formula, symmetry, method, result, expt.
Al5Sb3Te3, Pmm2, HSE, computed smallest valence-to-conduction band separation at the same k-point 1.57 eV; computed E_g (with SOC) 1.43 eV, -
ordered Mg0.75Zn0.25Se, P-43m, HSE, computed smallest valence-to-conduction band separation at the same k-point 3.20 eV, -
Rb2Te3, Pnma, HSEsol, computed smallest valence-to-conduction band separation at the same k-point 1.56 eV; computed E_g (with SOC) 1.30 eV; D_calc 4.65 g/cm3; E_hull (compound itself excluded from the hull) -28 meV atom⁻¹, -
K5Te3, I4/m, HSE, computed smallest valence-to-conduction band separation at the same k-point 0.97 eV, -
O3SnZr, R-3, HSE, computed smallest valence-to-conduction band separation at the same k-point 3.80 eV, -
SrTe2, I4/mcm, HSE, computed smallest valence-to-conduction band separation at the same k-point 2.06 eV, -
BCdGaO4, I-4, HSE, computed smallest valence-to-conduction band separation at the same k-point 4.61 eV, -
ordered In0.2Ga0.8Sb, Imm2, HSE, computed smallest valence-to-conduction band separation at the same k-point 0.65 eV; computed E_g (with SOC) 0.43 eV, -
LuO3Ti perovskite, -, r²SCAN+U, computed smallest valence-to-conduction band separation at the same k-point 1.36 eV, -
BiSb3Se6, P21/m, HSE, computed smallest valence-to-conduction band separation at the same k-point 1.45 eV; computed E_g (with SOC) 1.13 eV, -
Ag2In2TeSe3, C2, HSE, computed smallest valence-to-conduction band separation at the same k-point 0.94 eV; D_calc 5.67 g/cm3; E_hull (compound itself excluded from the hull) 8 meV atom⁻¹, -
kesterite Cu2S4SiZn, -, HSE06+D3, computed smallest valence-to-conduction band separation at the same k-point 3.19 eV; D_calc 4.12 g/cm3; E_hull (compound itself excluded from the hull) -25 meV atom⁻¹, "Cu2S4SiZn (orthorhombic wurtz-stannite, Pmn21): density 3.94 g/cm³ (observed); Cu2S4SiZn (wurtz-stannite, Pmn21): smallest direct gap 3.39 eV (single crystal, E perpendicular to c, extrapolated to 0 K, piezoreflectance)"
Ge3Se2Te, P3m1, r²SCANh, computed smallest valence-to-conduction band separation at the same k-point 1.12 eV; D_calc 5.53 g/cm3; E_hull (compound itself excluded from the hull) 91 meV atom⁻¹, -
Cu2Ge3O8, C2/m, r²SCAN+U, computed smallest valence-to-conduction band separation at the same k-point 2.08 eV, -
B2O6Pb3, P-1, HSE, computed smallest valence-to-conduction band separation at the same k-point 3.30 eV; computed E_g (with SOC) 3.14 eV; D_calc 7.01 g/cm3; E_hull (compound itself excluded from the hull) 41 meV atom⁻¹, -
AlCd3InO6, R3m, HSE, computed smallest valence-to-conduction band separation at the same k-point 1.59 eV, -
As2Mg2Zn, P3m1, HSE, computed smallest valence-to-conduction band separation at the same k-point 1.43 eV; computed E_g (with SOC) 1.06 eV, -
Gd3O12Y5, P1, HSE, computed smallest valence-to-conduction band separation at the same k-point 5.44 eV; computed E_g (with SOC) 5.38 eV, -
Bi2TeS2, R3m, HSE, computed smallest valence-to-conduction band separation at the same k-point 1.16 eV, -
AgGaS3Zn, Cc, HSE, computed smallest valence-to-conduction band separation at the same k-point 2.29 eV, -
O6PbTi2, Pbcn, HSEsol, computed smallest valence-to-conduction band separation at the same k-point 3.61 eV; D_calc 6.77 g/cm3; E_hull (compound itself excluded from the hull) 18 meV atom⁻¹, -
AsCdP, Pna21, HSE, computed smallest valence-to-conduction band separation at the same k-point 2.20 eV, -
LaNO2Ti, I212121, HSE06+D3, computed smallest valence-to-conduction band separation at the same k-point 2.36 eV; D_calc 6.55 g/cm3; E_hull (compound itself excluded from the hull) -7 meV atom⁻¹, -
CuAu-I Ga0.5Al0.5As, -, HSE, computed smallest valence-to-conduction band separation at the same k-point 1.88 eV; D_calc 4.46 g/cm3; E_hull (compound itself excluded from the hull) 4 meV atom⁻¹, -
AgCu2PS4, I-42m, HSE, computed smallest valence-to-conduction band separation at the same k-point 2.54 eV, -
MoTe2, R3m, HSE06+D3, computed smallest valence-to-conduction band separation at the same k-point 1.66 eV; D_calc 8.43 g/cm3; E_hull (compound itself excluded from the hull) 8 meV atom⁻¹, "MoTe2 (P63/mmc): smallest direct gap 1.06 eV (roughly, as the A exciton's energy, at an unstated temperature, by spectroscopic ellipsometry, on exfoliated multilayer flakes), density 7.7 g/cm³"
Ca4BiI5, C2/m, HSE, computed smallest valence-to-conduction band separation at the same k-point 2.14 eV; D_calc 4.14 g/cm3; E_hull (compound itself excluded from the hull) 6 meV atom⁻¹, -
As2Se2Te, R-3m, HSE, computed smallest valence-to-conduction band separation at the same k-point 0.59 eV, -
ordered GeTe0.75Se0.25, R3m, HSE, computed smallest valence-to-conduction band separation at the same k-point 0.48 eV, -
Hf3O8Sr2, C2/m, HSE, computed smallest valence-to-conduction band separation at the same k-point 6.15 eV; computed E_g (with SOC) 5.95 eV; D_calc 7.05 g/cm3; E_hull (compound itself excluded from the hull) 46 meV atom⁻¹, -
CaCu2O2, P41212, HSE, computed smallest valence-to-conduction band separation at the same k-point 3.09 eV, -
wurtzite SeZn, -, HSE, computed smallest valence-to-conduction band separation at the same k-point 2.38 eV; computed E_g (with SOC) 2.24 eV; D_calc 5.17 g/cm3; E_hull (compound itself excluded from the hull) -536 meV atom⁻¹, "band gap 2.79 eV (hexagonal), band gap 2.8 eV (wurtzite, 0 K, direct), density 5.26 g/cm³ (wurtzite, 300 K)"